DFT results

Task: estimate the DFT-PBEsol result for ordered Cd0.5Zn0.5Al2O4 (No. 216).
Answer: volume 10.0 Å³ per atom

Q: What does DFT-PBE give for AgCuCl2 (No. 156) (ε_biax = -1.2% in the (0001) plane)?
A: The volume is 22.9 Å³ per atom.

Q: What does PET-OMat-S (machine-learned potential) give for cuprite (Cu2O) (ε_biax = +1.5% in the (001) plane)?
A: The lowest optical phonon at the zone centre (negative if imaginary) is 40.40 cm⁻¹.

Q: What does PET-OMat-S (machine-learned potential) give for a two-dimensional structure of ordered GaSe0.25S0.75 (uniaxial strain εyy = -0.8%, y in-plane and ⊥ shortest lattice vector)?
A: The energy relative to the unstrained cell is 0.393 meV/atom and the uniaxial stress, positive in tension is -0.538 N/m.

Q: What does DFT-HSE06 give for ordered K0.5Li0.5BiO3 (No. 160) (using the KLiNb2O6 cell parameters)?
A: The theoretical band gap is 0.00 eV.

Q: What does DFT-PBE give for antiperovskite Mn3GaC (No. 221)?
A: The lattice constant a is 3.809 Å, the density is 7.408 g/cm³ and the mean distance to the nearest neighbour is 2.062 Å.
Measurements on Mn3GaC (Pm-3m) find a = 3.896 Å (cubic antiperovskite, powder, 291 K, crystallographic study).

Q: What does PET-OMAD-S (machine-learned potential) give for WMoGe2Si2 (Cm) (-1.2% biaxial strain in the (010) plane)?
A: The energy relative to the unstrained cell is 5.411 meV/atom and the mean in-plane stress, positive in tension is -5.282 GPa.

Q: What does vdW-DF-cx give for TaMo3Te8 (No. 187) (remark: doubtful)?
A: The density of states within about 0.4 eV of the Fermi level is 0.267 states/eV per atom.